* Zn8S7Se (P-4m2): HISS theoretical largest energy gap near the Fermi level 3.641 eV, theoretical highest occupied to lowest unoccupied eigenvalue gap 3.641 eV
* hexagonal HgO, arsenic incorporated on the oxygen sublattice, sublattice concentration 1/12: DD-RSH-CAM theoretical largest energy gap near the Fermi level 1.698 eV, theoretical highest occupied to lowest unoccupied eigenvalue gap 1.698 eV, total magnetic moment per cell 1 μ_B, maximum local spin moment 0.331 μ_B [measured: undoped HgO (Pnma): band gap = 2.2 eV (at an unstated temperature)]
* Fe3Al2Si3 (P-1), Ga substituting for Al (15-fold site), 1 in 8: r2SCAN meta-GGA theoretical largest energy gap near the Fermi level 0.404 eV, theoretical highest occupied to lowest unoccupied eigenvalue gap 0.404 eV [measured: undoped Fe3Al2Si3 (P-1): band gap = 0.18 eV (polycrystal, Arrhenius plot of resistivity)]
* Sr2HfPtO6 (C2/m), neutral native platinum interstitial, 30-atom host supercell: MS0 theoretical largest energy gap near the Fermi level 1.133 eV, theoretical highest occupied to lowest unoccupied eigenvalue gap 1.133 eV
* TiO2-II (Pbcn), arsenic incorporated on the oxygen sublattice, sublattice concentration 1/32: DD-RSH-CAM (remark: doubtful) theoretical largest energy gap near the Fermi level 2.004 eV [measured: TiO2 (Pbcn): optical gap = 3.18 eV (nanostructure, roughly, taken as an indirect gap, at an unstated temperature, by EELS and diffuse reflectance, on a nanocrystalline powder)]
* TaOCl2Br (C2/m), S substituting for Cl (2-fold site), 1 in 12: r2SCAN+D3(BJ) theoretical largest energy gap near the Fermi level 1.432 eV, theoretical highest occupied to lowest unoccupied eigenvalue gap 1.432 eV
* SrScPO (Pmc2_1), chlorine incorporated on the oxygen sublattice, sublattice concentration 1/8: r2SCAN meta-GGA theoretical largest energy gap near the Fermi level 1.373 eV, theoretical highest occupied to lowest unoccupied eigenvalue gap 0.000 eV
* ZrSn4S4Se6 (P3m1), neutral Zr-on-Sn antisite (site 3 of 4), 45-atom cell: HSE06+D3(BJ) theoretical largest energy gap near the Fermi level 1.074 eV, theoretical highest occupied to lowest unoccupied eigenvalue gap 1.074 eV
* MgZnS2 (P-4m2), copper incorporated on the magnesium sublattice, sublattice concentration 1/8: DFT (PBEsol) theoretical largest energy gap near the Fermi level 2.070 eV, theoretical highest occupied to lowest unoccupied eigenvalue gap 0.000 eV
* stannite Cu2CdSnSe4, germanium incorporated on the tin sublattice, sublattice concentration 1/4: HSE06 hybrid DFT (remark: doubtful) theoretical largest energy gap near the Fermi level 0.665 eV [measured: undoped Cu2CdSnSe4 (tetragonal, I-42m): band gap = 0.89 eV]
* Ag2SnSeTe2 (Cm), cadmium incorporated on the silver sublattice, sublattice concentration 1/12: HSE06 hybrid DFT theoretical largest energy gap near the Fermi level 0.334 eV, theoretical highest occupied to lowest unoccupied eigenvalue gap 0.000 eV
* Ag2InAsTe4 (I-4), Bi substituting for As, 1 in 4: r2SCAN+D3(BJ) theoretical largest energy gap near the Fermi level 0.781 eV, theoretical highest occupied to lowest unoccupied eigenvalue gap 0.781 eV
* LiI (Fm-3m), Se substituting for I, 1 in 27: DFT (PBEsol) theoretical largest energy gap near the Fermi level 4.175 eV, theoretical highest occupied to lowest unoccupied eigenvalue gap 0.000 eV [measured: undoped LiI (rock salt, Fm-3m): band gap = 6.1 eV (mostly low-temperature values)]
* NiGaAlO4 (Imma), Sn substituting for Ga, 1 in 4: HSE06 hybrid DFT (remark: not the ground state; doubtful: the moment doesn't fit the electron count, so bands are partly filled on this k-mesh) theoretical largest energy gap near the Fermi level 2.191 eV, theoretical highest occupied to lowest unoccupied eigenvalue gap 0.000 eV, total magnetic moment per cell 8 μ_B, maximum local spin moment 1.720 μ_B
* SeS2 (P1): r2SCAN0 theoretical largest energy gap near the Fermi level 3.056 eV, theoretical highest occupied to lowest unoccupied eigenvalue gap 3.056 eV
* Sr3Gd4O9 (R3), neutral Gd vacancy (site 4 of 4), 32-atom cell: HSE06 hybrid DFT theoretical largest energy gap near the Fermi level 4.050 eV, theoretical highest occupied to lowest unoccupied eigenvalue gap 0.033 eV, total magnetic moment per cell 46 μ_B, maximum local spin moment 6.931 μ_B